Q: What does r2SCAN give for the (31-1) surface plane of C3 Mo2 Ti2 [#12]?
A: The work function φ is 4.00 eV.

Q: What does HSE06 give for a neutral missing oxygen atom in ilmenite-type ZnTiO3?
A: The total magnetic moment change ΔM upon vacancy formation is 0.00 μB.

Q: What does HSE06+D3 give for Tl2SnCl4F2 [C2/m]?
A: The magnetic moment per atom is 0.00 μB per atom.

Task: estimate the r2SCAN result for SrLaMgSbO6 [P21].
Answer: ρ 6.14 g/cm^3 and cohesive energy of the solid 5.57 eV atom⁻¹

Q: What does r2SCAN+D4 give for O2 S1 Sc2 [#194]?
A: The modulus of rigidity is 77 GPa and the Young's modulus of elasticity is 198 GPa.

Q: What does the study of adsorption in BEEF-vdW (on RPBE's structures) give for the (110) surface of Tm5Ir4Si10 [P4/mbm]?
A: The BEEF-vdW ensemble uncertainty in the H adsorption energy is 0.14 eV, the σ(E_ads) of CO from the BEEF-vdW ensemble is 0.17 eV and the BEEF-vdW error estimate for the adsorption energy of H relative to that of CO is 0.17 eV.

Task: estimate the r2SCAN result for Hf5 In1 Re4 [#123].
Answer: magnetic moment per atom 0.00 μB per atom

Q: What does r2SCAN give for Ba1 O2 Sr1 [#166]?
A: The magnetic moment per atom is 0.00 μB per atom.

Q: What does PBEsol give for the (100) surface of Rh2As [Pnma]?
A: The work function φ is 4.74 eV.

Q: What does r2SCAN+rVV10 give for Bi4 S3 Te3 [#160]?
A: The formation enthalpy is -0.35 eV atom⁻¹.

Q: What does derived from r2SCAN+rVV10, and from the RPA on the lowest face (on RPBE's orbitals, with r2SCAN+rVV10's relaxation) give for C1 Mg1 N2 [#166]?
A: The Griffith fracture toughness (RPA) is 0.296 MPa √m.

Task: estimate the r2SCAN result for the (2-11) surface plane of I8 Pb1 Sr3 [#2] (remark: perhaps lowered by a distortion).
Answer: surface energy γ 0.24 J m⁻²

Q: What does r2SCAN+rVV10 give for Ag2 Ge1 Hg1 S2 Te2 [#42]?
A: The magnetic moment per atom is 0.00 μB per atom.

Task: estimate the r2SCAN result for the (112) surface plane of Cu5 Sn2 Te7 [#5] (remark: on the Te side of (112), next to Cu).
Answer: r2SCAN E_act for surface dissociation of H2 (gas-phase initial state) 1.05 eV and r2SCAN saddle-point energy for H2 dissociation 1.05 eV

Q: What does a hybrid's calculation of manganese's light (HSE06 ΔSCF on r2SCAN+U's structure, scaled to measurement) give for Mg2O(OH)2 [P-3m1]?
A: The Mn²⁺ emission energy is 1.529 eV.

Task: estimate the r2SCAN result for Lu1 O9 Ta3 [#62].
Answer: formation enthalpy -3.27 eV atom⁻¹

Q: What does r2SCAN give for Cd16 Hg15 O16 Rh1 Se16 [#1]?
A: The modulus of rigidity is 13 GPa and the Young's modulus of elasticity is 37 GPa.

Q: What does r2SCAN+rVV10 give for Ge1 O1 Zr3 [#63]?
A: The magnetic moment per atom is 0.00 μB per atom.

Q: What does r2SCAN+rVV10 give for the copper interstitial in Cd2 Se1 Te3 Zn2 [#5]?
A: The relaxation volume of one Cu interstitial is 12.4 Å³ and the net spin moment change of the simulation cell after inserting one copper atom is 0.00 μB.

Task: estimate the HSE06 result for Al2 Ge1 S1 [#122].
Answer: calculated direct band gap 2.13 eV, ρ 3.00 g/cm^3 and formation energy ΔEcp relative to the most competing phases 47 meV atom⁻¹

Task: estimate the HSE06 result for Al1 Se1 [#160].
Answer: formation enthalpy -0.85 eV atom⁻¹

Q: What does r2SCAN+rVV10 give for Ba2 O3 Zr1 [#71]?
A: The cell volume per atom is 18.9 A^3/atom.

Task: estimate the r2SCAN+rVV10 result for K2 Pb1 Te2 [#14].
Answer: ρ 4.52 g/cm^3, formation energy ΔEcp relative to the most competing phases 36 meV atom⁻¹ and cohesive energy of the solid 2.88 eV atom⁻¹

Task: estimate the HSEsol result for Ba1 Cd8 Hg3 S12 [#1].
Answer: cell volume per atom 25.8 A^3/atom

Q: What does HSE06 give for Ca2 Cs3 F7 [#139]?
A: The calculated Eg is 8.47 eV.

Task: estimate the r2SCAN result for the (101) surface of BaAl4Se7 [Pmn21].
Answer: surface energy γ 0.52 J m⁻²

Task: estimate the r2SCAN result for Ca26 Mg1 O54 [#139].
Answer: cell volume per atom 11.9 A^3/atom

Task: estimate the r2SCAN+rVV10 result for the (101) surface of ZrTi2Ga5 [I4/mmm].
Answer: work function φ 4.36 eV

Q: What does r2SCAN give for Ca1 F6 Pt1 [#148]?
A: The magnetic moment per atom is 0.00 μB per atom.

Q: What does r2SCAN give for Mg2 Rb2 S3 [#12]?
A: The B0 is 29 GPa.

Experimentally, Au (Fm-3m) has a mean surface energy of 1.35 J/m².
Q: What does r2SCAN+rVV10 give for the (111) surface plane of Au?
A: The surface energy γ is 1.20 J m⁻².

Task: estimate the r2SCAN result for K3SbS4 [Cmc21].
Answer: high-frequency dielectric constant ε∞ (r2SCAN) 3.71